First-principles data

Within DFT (r2SCAN), NaSbSeTe (R3m, #160) (remark: doubtful) is found to have a hole mass (harmonic mean over directions) of 0.549 m_e.
beta-tellurium dioxide (Pbca, #61) (at a pressure of 4 GPa) was studied in r²SCAN+D3(BJ) (remark: doubtful), where its hole mass (harmonic mean over directions) equals 0.739 m_e.
HfTi7O16 (P1) (+2% uniaxial strain along [001]) was studied in DFT (LDA), where its calculated smallest direct gap equals 2.312 eV.
Experimentally, Sb4Te3 (R-3m) has a volume of 31.50 Å³/atom (293 K, diffraction). Sb$_4$Te$_3$ (R-3m, #166) was studied in optPBE-vdW, where its volume equals 34 Å³/atom.
Within DFT (r2SCAN), orthorhombic ZnSiN2 (Pna21) is found to have an electron effective mass of 0.34 m_e.
Within DFT (r2SCAN), Pd$_4$Ag$_3$Al (I4/mmm, #139) is found to have a volume of 16 Å³/atom.
Zr$_2$MoGe$_2$ (P4/mbm, #127) was studied in hybrid DFT (HSE06), where its volume equals 18 Å³/atom.
Ca$_2$LaSbO$_6$ (P2$_1$/c, #14) was studied in DFT-PBEsol, where its formation energy equals -2.7 eV/atom.